| Formula | Symmetry | System | Method | Remark | Result | measured |
|---|---|---|---|---|---|---|
| W2Al | I4/mcm | - | HSE12s | - | C33 441.1 GPa; C44 132.7 GPa; polycrystalline Poisson's ratio ν (Hill average) 0.290; longitudinal sound velocity vl (polycrystalline) 5.479 km s⁻¹; S-wave velocity of the polycrystalline material 2.979 km s⁻¹; Debye temperature from elastic wave velocities 400.6 K | - |
| Bi2S2Te | C2/m | +1.5% uniaxial strain along [100], other dimensions held | rVV10 | doubtful: it relaxed to a cell whose proportions differ from the given one's by over 8% | strain energy 1.576 meV atom⁻¹; uniaxial stress (tension positive) 1.124 GPa | - |
| CaPtPb2O6 | Cmmm, no. 65 | +4.5% uniaxial strain along [100] | DFT-PBEsol | - | mean atomic volume 14.4 A^3/atom | - |
| AcAgOSe | P4/nmm, no. 129 | +1.5% biaxial strain in the (110) plane, other dimensions held | DFT-PBEsol | doubtful | relative permittivity εr (electronic contribution, averaged over directions) 7.507; orientationally averaged refractive index in the long-wavelength limit 2.740 | - |
| Na2PdC2 | P-3m1 | -1.2% uniaxial strain along [0001] | DFT-HSE06 | - | calculated lowest direct band-gap energy E_dir 1.674 eV; strain energy 3.147 meV atom⁻¹; uniaxial stress (tension positive) -4.276 GPa | unstrained Na2PdC2 (P-3m1): smallest direct gap = 2.09 eV (powder, diffuse reflectance) |
| CaCd2GeSi | I4mm, no. 107 | - | r2SCAN+D3(BJ)-ATM | - | E_f -0.24 eV per atom | - |
| Cs4TlBr5 | I4, no. 79 | - | LAK | - | calculated lowest direct band-gap energy E_dir 4.295 eV | - |
| ZrNbTiN3 | P-3m1, no. 164 | - | optB86b-vdW | - | E_f -1.65 eV per atom | - |